Computed values

Experimentally, KO4Cl (Pnma) has a volume of 14.80 Å³/atom (120 K, diffraction). At the PET-OMAD-S (machine-learned potential) level, KO4Cl in I41/a shows an average volume per atom of 15.1 Å³ per atom.
At the r²SCAN level, hexagonal Au2In in No. 194 shows an average volume per atom of 19.1 Å³ per atom.
As measured, unstrained ZnS (F-43m) has a volume of 19.09 Å³/atom (diffraction). At the PBE level, zinc-blende ZnS in No. 216 (uniaxial [001] strain of -1.6%) shows an average volume per atom of 20.1 Å³ per atom.
According to r²SCAN, orthorhombic CuPb2Sn2 in No. 37 has an average volume per atom of 25.8 Å³ per atom.